GGA-PBEsol gives InLiS2 (P3m1, #156) an average volume per atom of 22 Å^3/atom. When InLiS2 (Pna21) is measured, the volume is 22.43 Å³/atom (diffraction). HSEsol gives a sheet of GeSSe (remark: doubtful) an ionization energy of 6.2 eV. PET-OMat-S (machine-learned potential) gives ordered In0.4Ga0.6P0.4As0.6 (Imm2, #44) an average volume per atom of 25 Å^3/atom. EAM (force field) predicts that W4Ag (Fmmm) (+1.2% biaxial strain in the (001) plane) has an average volume per atom of 17 Å^3/atom. PBE0@PBE predicts that GeO6Si2 (C222, #21) ((100) in-plane biaxial strain of +1.5%) has a theoretical smallest direct gap of 7.007 eV. GGA-PBE predicts that PdCuSn8 (C222) (-2.4% uniaxial strain along [100]) has an a-axis length of 6.340 Å, a b lattice parameter of 11.99 Å, a lattice constant c of 6.498 Å, a crystallographic density Dx of 7.527 g/cc, a mean nearest-neighbour distance of 2.806 Å and a minimum first-shell distance around Cu of 2.801 Å. optB86b-vdW gives Ba2O6SnTi (Pmm2, #25) a theoretical bandgap of 2.0 eV. PW91 predicts that CdMnBi2 (P4/nmm) (remark: not the ground state) has a net magnetization of 0.9 Bohr magnetons per atom. PET-MAD-S 1.6 (machine-learned potential) gives a sheet of S4TaW (both in-plane lattice constants changed by +3%) a total energy per atom referenced to zero strain of 24.93 meV per atom and an avg. in-plane σ2D (tension > 0) of 4.067 N/m. PET-OMat-S (machine-learned potential) gives Al7Te10 (R32) an average volume per atom of 34 Å^3/atom. GGA-PBEsol gives AlSb (Pm-3m, #221) an average volume per atom of 22 Å^3/atom. Measurements on AlSb (F-43m) find a volume of 28.86 Å³/atom (diffraction). vdW-DF-C09 gives ordered GeZr0.5Ti0.5O3 (Pmm2, #25) a theoretical smallest direct gap of 2.225 eV.